First-principles data

Task: estimate the r²SCAN+D3(BJ) result for BiSbSe₂Te in R3m (-1.5% (0001) biaxial strain).
Answer: cell volume per atom 29.3 Å3/atom

Task: estimate the r²SCAN+D3(BJ) result for rocksalt InTe (under 1 GPa pressure).
Answer: cell volume per atom 28.9 Å3/atom
Experimentally, InTe (Fm-3m) at ambient pressure has a volume of 29.22 Å³/atom (diffraction).

Q: What does DFT (PBE) give for tetragonal Ta in P4₂/mnm?
A: The cell volume per atom is 18.7 Å3/atom.
When Ta (P-421m) is measured, the volume is 18.44 Å³/atom (295 K, diffraction).

Q: What does SevenNet-l3i5+D3(BJ) (machine-learned potential) give for W₂SeTe₃ in P3m1 (-0.8% (0001) biaxial strain)?
A: The cell volume per atom is 23.0 Å3/atom.

Q: What does CHGNet 0.3.0 (machine-learned potential) give for CoF2 in P42/mnm?
A: The cell volume per atom is 12.1 Å3/atom.
In experiments on it, the volume is 11.68 Å³/atom (diffraction).

Q: What does MACE-MPA-0 (machine-learned potential) give for GeSiO4 in P321?
A: The cell volume per atom is 17.4 Å3/atom.

Q: What does PW91 give for Nb₃Sn in Pm3̄m (-1% (111) biaxial strain)?
A: The cell volume per atom is 18.8 Å3/atom.
As measured, unstrained Nb3Sn (Pm-3n) has a volume of 18.33 Å³/atom (diffraction).

Task: estimate the PET-OMat-S+D3(BJ) (machine-learned potential) result for tetragonal YOCl in P4/nmm.
Answer: cell volume per atom 16.6 Å3/atom
Measurements on it find a volume of 16.75 Å³/atom (diffraction).

Q: What does GFN1-xTB (tight binding) give for SiGe in R-3m (-1% uniaxial strain along [11-20])?
A: The cell volume per atom is 23.1 Å3/atom.

Task: estimate the DFT (PBEsol) result for ZrTi₄N₅ in R3̄m (uniaxial strain ∥ [0001]: +2%).
Answer: cell volume per atom 9.9 Å3/atom

Q: What does DFT (PBEsol) give for Tl₅Te₃ in I4/mcm?
A: The cell volume per atom is 30.6 Å3/atom.
When it is measured, the volume is 31.37 Å³/atom (diffraction).

Task: estimate the DFT (PBEsol) result for GaVSe₄ in Cmmm.
Answer: cell volume per atom 21.5 Å3/atom

Task: estimate the LAK result for InB2N3 in Cm.
Answer: cell volume per atom 11.1 Å3/atom

Q: What does DFT (PBEsol) give for LiBiS₃ in R3̄c?
A: The cell volume per atom is 21.6 Å3/atom.

Q: What does rev-vdW-DF2 give for SnHgS₂ in P4mm?
A: The cell volume per atom is 24.7 Å3/atom.

Q: What does SevenNet-l3i5 (machine-learned potential) give for Zr₃SiO₈ in Pmmm?
A: The cell volume per atom is 10.5 Å3/atom.